DFT results

ScAlN2 (P3m1, trigonal) was studied in PBEsol, where its bulk modulus B equals 162 GPa.
TiW3Al2C2 (P3m1, trigonal) was studied in PBEsol, where its bulk modulus B equals 195 GPa.
As measured, AlRu (Pm-3m) has a bulk modulus of 208 GPa (polycrystal, experimental column of Table 8). AlRu (P63/mmc) was studied in MACE-MPA-0 (machine-learned potential), where its bulk modulus B equals 175 GPa.
WNbAlC (P-6m2, hexagonal) was studied in r2SCAN, where its bulk modulus B equals 207 GPa.
Measurements on CsCl (Pm-3m) find a bulk modulus of 18.2 GPa (isothermal, zero pressure). Within PET-OMAD-S (machine-learned potential), B2 CsCl (at 1.5 GPa) is found to have a bulk modulus B of 26 GPa.
Within PBEsol, VFeBi (F-43m, cubic) is found to have a bulk modulus B of 157 GPa.
Within PET-OMAD-S (machine-learned potential), LaLuV2O8 (I-4m2) is found to have a bulk modulus B of 98 GPa.
NiAgIn2 (Fm-3m, cubic) was studied in PET-OMat-S (machine-learned potential), where its bulk modulus B equals 80 GPa.
When BN (F-43m) is measured, the bulk modulus is 395 GPa (zinc blende, single crystal, 295 K, x-ray diffraction in diamond anvil cell). Within SevenNet-0 (machine-learned potential), c-BN is found to have a bulk modulus B of 374 GPa.
InAlPSb (P3m1, trigonal) was studied in PBEsol, where its bulk modulus B equals 59 GPa.
In experiments on Mg3Sb2 (P-3m1) at ambient pressure, the bulk modulus is 36.4 GPa (resonant ultrasound spectroscopy). Mg3Sb2 (P-3m1) (at 1 GPa) was studied in PET-OMAD-S (machine-learned potential), where its bulk modulus B equals 47 GPa.
Within PBEsol, TlCu2Se2 (I4/mmm, tetragonal) is found to have a bulk modulus B of 46 GPa.
Mg6Sb3As (Cm) was studied in PBEsol, where its bulk modulus B equals 47 GPa.
C15 LaRh2 (Fd-3m) was studied in PBEsol, where its bulk modulus B equals 154 GPa.
GaAl2PN2 (P3m1) was studied in PET-OMAD-S (machine-learned potential), where its bulk modulus B equals 132 GPa.
Within PET-OMAD-S (machine-learned potential), B20 TcSi is found to have a bulk modulus B of 229 GPa.